DFT results

[r2SCAN] PdPb2 [I4/mcm]: DOS near E_F (about ±0.4 eV) = 0.450 states/eV per atom, Voigt–Reuss–Hill shear modulus = 18.98 GPa, Hill Young's modulus E_H = 52.45 GPa, second-order elastic constant C11 = 110.7 GPa, second-order elastic constant C12 = 58.94 GPa, second-order elastic constant C13 = 56.03 GPa
[LDA] tetragonal Ti5GeSb2 (101) surface [#140], 9.2-Å-thick slab (remark: doubtful: it includes the strain energy of another functional's geometry): γ_surf = 1.78 J/m^2
[r2SCAN] monoclinic Ca2Rh2SnSiN2 [#11]: DOS near E_F (about ±0.4 eV) = 0.216 states/eV per atom
[PBEsol] trigonal hafnium tantalum carbide HfTa5C6 [#164], neutral Ta on the Hf site (Ta_{Hf}), 48-atom supercell, referenced to the pure elements: E_f = 0.75 eV
[r2SCAN+D3(BJ)] monoclinic hafnium titanium tin sulfide HfTi2SnS8 [#10], neutral interstitial O atom (O_{i}), 24-atom supercell, referenced to the pure elements: E_f = -1.01 eV
[PET-OMat-S+D3(BJ) (machine-learned potential)] tetragonal magnesium mercury zinc sulfide Mg2HgZnS4 [#121]: formation energy = -1.01 eV atom⁻¹
[r2SCAN] tetragonal HZO [#141]: calculated width of the largest electronic gap close to E_F = 4.034 eV, calculated E_gap (HOMO-LUMO) = 4.034 eV
[r2SCAN] monoclinic barium strontium calcium sulfide Ba2SrCaS4 [#10], As-for-S substitution (As_{S}) (next to 3 Ba, 1 Ca and 2 Sr), 1/16 substitution: calculated width of the largest electronic gap close to E_F = 1.268 eV, calculated E_gap (HOMO-LUMO) = 0.472 eV
[MVS] tetragonal gallium aluminum antimonide GaAlSb2 [#122]: calculated width of the largest electronic gap close to E_F = 1.629 eV, calculated E_gap (HOMO-LUMO) = 1.629 eV
[LDA] rhombohedral zirconium ditelluride [#166]: volume = 29.8 Å³ per atom
[PBEsol] La5AgZn4 [P4/mmm], (110) surface, 7.9 Å film (remark: doubtful: the cells may differ in a second way, such as a distortion that only some of them made, so their differences needn't come from the stated change): work function Φ = 3.18 eV
[PBEsol] tetragonal HfCo2BSi [#107] (remark: doubtful: it relaxed to a cell whose proportions differ from the given one's by over 8%): calculated band gap E_g = 0.00 eV
[HSE06] Sc3RhGa3Si2 [P-62m], (10-10) surface, 22.6 Å film (remark: doubtful: it includes the strain energy of another functional's geometry): γ_surf = 1.40 J/m^2
[r2SCAN] monoclinic Zr2NiGeSi [#12]: mean separation ⟨d⟩ between zirconium and its 8 closest neighbors = 2.853 angstrom
[SOGGA] trigonal palladium trifluoride (10-10) surface [#150], 15.6-Å-thick slab (remark: doubtful: it includes the strain energy of another functional's geometry): γ_surf = 0.36 J/m^2
[PBEsol] tetragonal intermetallic Nb4Ir5Zn (101) surface [#123], 8.5-Å-thick slab: calculated band gap E_g = 0.00 eV
[PET-MAD-S 1.6 (machine-learned potential)] triclinic intermetallic Cu2Ag2Al3 [#1]: aggregate shear-wave velocity V_S = 2.006 km/s, Debye temperature Θ_D from the average sound velocity = 274.4 K
[r2SCAN+rVV10] cubic perovskite strontium ferrate(IV) [#221]: DOS near E_F (about ±0.4 eV) = 0.164 states/eV per atom, near-E_F spin polarization = 11.53 %, max. atomic spin moment m_s = 3.298 μB; vs observed: ordered moment 2.96 μB (cubic perovskite, single crystal, for Fe, 2 K, single-crystal neutron diffraction)
[PBE0] monoclinic nickel oxide Ni5O8 [#12] (remark: not the ground state): calculated width of the largest electronic gap close to E_F = 2.372 eV, calculated E_gap (HOMO-LUMO) = 2.372 eV, max. atomic spin moment m_s = 1.681 μB
[r2SCAN] tetragonal zirconium titanium nitride ZrTiN2 (001) surface [#141], 10.9-Å-thick slab: γ_surf = 1.50 J/m^2
[r2SCAN+D3(BJ)] Cu2ZrS3 [P21/m], sheet, 1 layer: cleavage energy = 0.41 J/m^2
[rVV10] Hf2SSe3 [P21/m], sheet, 1 layer: cleavage energy = 0.38 J/m^2
[DD-r2SCANH] monoclinic aluminum tantalum niobium oxide Al2TaNbO8 [#8]: calculated width of the largest electronic gap close to E_F = 6.464 eV, calculated E_gap (HOMO-LUMO) = 6.464 eV
[PBEsol] Ni9SiSb2 [P4/mmm], neutral Si vacancy, 48-atom cell: DOS near E_F (about ±0.4 eV) = 0.731 states/eV per atom
[HSE06] intermetallic Mg2AuAg, film, in (110) orientation,, ≈9 Å thick, Ag → Cu substitution at the outermost Ag sites (remark: doubtful): DOS near E_F (about ±0.2 eV) = 0.306 states/eV per atom
[r2SCAN] monoclinic SbNbO4 [#15]: volume = 13.1 Å³ per atom; vs observed: SbNbO4 (Pna21): volume 13.47 Å³/atom (diffraction)
[PBEsol] monoclinic WTiSiGe3 (100) surface [#5], 6.3-Å-thick slab: work function Φ = 4.46 eV
[WC] rhombohedral Ga7N4P3 [#160] (remark: doubtful: it includes the strain energy of another functional's geometry): formation energy = -0.34 eV atom⁻¹
[SevenNet-0 (machine-learned potential)] tetragonal intermetallic CaMg2Cu4 [#140]: volume = 17.6 Å³ per atom
[HSE06] rhombohedral cadmium zinc selenide Cd4ZnSe5 [#160]: calculated direct band gap = 1.521 eV
[LDA] monoclinic Y6CSe3S2 (010) surface [#12], 17.4-Å-thick slab: work function Φ = 3.19 eV
[SevenNet-0 (machine-learned potential)] monoclinic Cd6SSe4Te [#8], neutral S on the Se site (S_{Se}) (site 1 of 4), 36-atom supercell, referenced to the pure elements: E_f = -0.01 eV